DFT results

## Ir2PtNiSi4 (Pm)
PW91 results
remark: doubtful: it includes the strain energy of another functional's geometry
ΔE_f: -0.61 eV/atom

## rutile GeO2 (P42/mnm), started as Pnnm
GGA-PBE results
ΔE_f: -1.61 eV/atom
measured: formation enthalpy -580 kJ/mol, or -2 eV/atom (α, tetragonal)

## GeBi4Te7 (P-3m1)
optB88-vdW results
ΔE_f: -0.23 eV/atom
measured: formation enthalpy -231.7 kJ/mol (powder, 298 K, EMF of concentration cells)

## Na5NiSC2 (P4/mmm)
GGA-PBEsol results
ΔE_f: 0.41 eV/atom

## RbMg4LaAs4 (P2/m)
MACE-MPA-0 (machine-learned potential) results
ΔE_f: -0.80 eV/atom

## Ag2ZrWO6 (R-3)
GGA-PBE results
ΔE_f: -1.89 eV/atom

## PbSiGe2 (P3m1)
PET-OMat-S (machine-learned potential) results
ΔE_f: 0.25 eV/atom

## Mg2Zn2SSe3 (Pm)
r²SCAN results
ΔE_f: -1.19 eV/atom